We ran DFT-r2SCAN on YMoB4 (space group Pbam) and found that its volume per atom is 10.6 Å^3/atom. Measurements on it find a volume of 10.51 Å³/atom (diffraction).
When CuFeSe2 (space group P-42m, no. 111) is calculated with DFT-r2SCAN, the calculated smallest valence-to-conduction band separation at the same k-point is 0.67 eV.
We ran r2SCAN+rVV10 on beta-Nb2C (space group P-31m) and found that its net magnetic moment μ is 0.00 μB/atom.
We ran r2SCAN+rVV10 on YbIBr (space group P3m1, no. 156) and found that its density is 5.99 g/cm^3, its energy above the lowest-energy combination of other phases is 1 meV per atom and its cohesive energy is 3.68 eV atom⁻¹.
We ran r2SCAN+rVV10 on Li2BeS2 (space group Ibam, no. 72) and found that its net magnetic moment μ is 0.00 μB/atom.
When Cu3B4S8 (space group P-4, no. 81) is calculated with DFT-PBE, the volume per atom is 14.8 Å^3/atom.
When CuBr (space group I4/m) is calculated with DFT-HSE06, the calculated bandgap is 1.68 eV. Experimentally, CuBr (cubic, F-43m) has a band gap of 2.94 eV (300 K, direct).
When CsCdAlTe3 (space group C2221, no. 20) is calculated with DFT-r2SCAN, the net magnetic moment μ is 0.00 μB/atom.
When Mn6Co6BP5 (space group Pm, no. 6) is calculated with DFT-r2SCAN, the maximum atomic magnetic moment μ_max is 3.29 Bohr magnetons, the magnetisation μ_0M is 1.20 T, the modulus of the electron spin polarization P(E_F) is 50 % and the min(E_non-FM) − E_FM is 31 meV per magnetic atom.
We ran r2SCAN+U on Li3MnCl5 (space group P2/m, no. 10) and found that its volume per atom is 20.2 Å^3/atom.
We ran r2SCAN+U on pyrochlore Y2Mn2O7 and found that its volume per atom is 11.1 Å^3/atom. As measured, Y2Mn2O7 (Fd-3m) has a volume of 11.06 Å³/atom (298 K, diffraction).
We ran DFT-HSE06 on Tl2HgO2 (space group C2221, no. 20) and found that its calculated bandgap is 2.06 eV.
We ran DFT-r2SCAN on CaLaSi (space group I4/mmm, no. 139) and found that its volume per atom is 29.1 Å^3/atom.
When Li2NdSn (space group Fm-3m, no. 225) is calculated with DFT-r2SCAN, the volume per atom is 20.6 Å^3/atom.
When Re6Al3As (space group P4/nmm, no. 129) is calculated with DFT-r2SCAN, the volume per atom is 14.9 Å^3/atom.
We ran DFT-PBE on Fe2P-type ZrO2 and found that its calculated smallest valence-to-conduction band separation at the same k-point is 1.80 eV. In the lab, ZrO2 (monoclinic, P21/c) shows a smallest direct gap of 5.3 eV (electron energy loss spectroscopy).
When Fe2NBr2 (space group I4/mmm) is calculated with r2SCAN+rVV10, the heat of formation is -0.30 eV atom⁻¹.
When RbAu3Sn2 (space group P-1, no. 2) is calculated with DFT-r2SCAN, the heat of formation is -0.23 eV atom⁻¹.
When NaSbBr6 (space group R-3, no. 148) is calculated with DFT-r2SCAN, the net magnetic moment μ is 0.00 μB/atom.
When FePS (space group P21/c, no. 14) is calculated with DFT-HSE06, the calculated smallest valence-to-conduction band separation at the same k-point is 2.29 eV.
We ran DFT-PBEsol on KAuS2 (space group P4/mbm, no. 127) and found that its density is 5.14 g/cm^3.
When TiNb6Be (space group Pm-3) is calculated with DFT-r2SCAN, the volume per atom is 17.1 Å^3/atom.
We ran DFT-PBE on LiMnAs (space group P4/nmm, no. 129) and found that its maximum atomic magnetic moment μ_max is 3.54 Bohr magnetons, its magnetisation μ_0M is 0.00 T and its min(E_non-FM) − E_FM is -468 meV per magnetic atom. Experimentally, it has an ordered moment of 3.72 μB (tetragonal, antiferromagnetic, for Mn, 1.6 K, neutron powder diffraction).
We ran DFT-PBE on HfB (space group R-3m, no. 166) and found that its bulk modulus B is 173 GPa.
When TlSbO3 (space group R-3, no. 148) is calculated with rev-vdW-DF2, the density is 6.87 g/cm^3 and the energy above the lowest-energy combination of other phases is -87 meV per atom.
When full-Heusler Pd2MnSn is calculated with DFT-PBE, the maximum atomic magnetic moment μ_max is 3.96 Bohr magnetons, the magnetisation μ_0M is 0.74 T, the modulus of the electron spin polarization P(E_F) is 13 % and the min(E_non-FM) − E_FM is 27 meV per magnetic atom. Experiment gives it an ordered moment of 4.23 μB (for Mn, magnetic and neutron diffraction study) and a saturation moment per atom of 1.058 μB (saturation magnetisation).
We ran DFT-r2SCAN on LiF (space group P-6m2) and found that its net magnetic moment μ is 0.00 μB/atom.
When NaN2 (space group P4/mmm, no. 123) is calculated with DFT-r2SCAN, the density is 2.23 g/cm^3, the energy above the lowest-energy combination of other phases is -27 meV per atom, the cohesive energy is 3.69 eV atom⁻¹ and the N(E_F) is 0.46 per eV per atom.
We ran GW (G0W0 from r2SCAN) on monoclinic NdNbO4 (remark: 4f levels left out) and found that its calculated bandgap is 5.84 eV.
When Ti2TaTe6 (space group P-31m) is calculated with r2SCAN+rVV10, the density is 7.01 g/cm^3, the energy above the lowest-energy combination of other phases is 12 meV per atom, the cohesive energy is 4.37 eV atom⁻¹ and the N(E_F) is 0.53 per eV per atom.
When Nb3Cu2As4 (space group R3m, no. 160) is calculated with DFT-r2SCAN, the net magnetic moment μ is 0.00 μB/atom.
We ran HSEsol on RbLuSe2 (space group R-3m, no. 166) and found that its heat of formation is -1.91 eV atom⁻¹.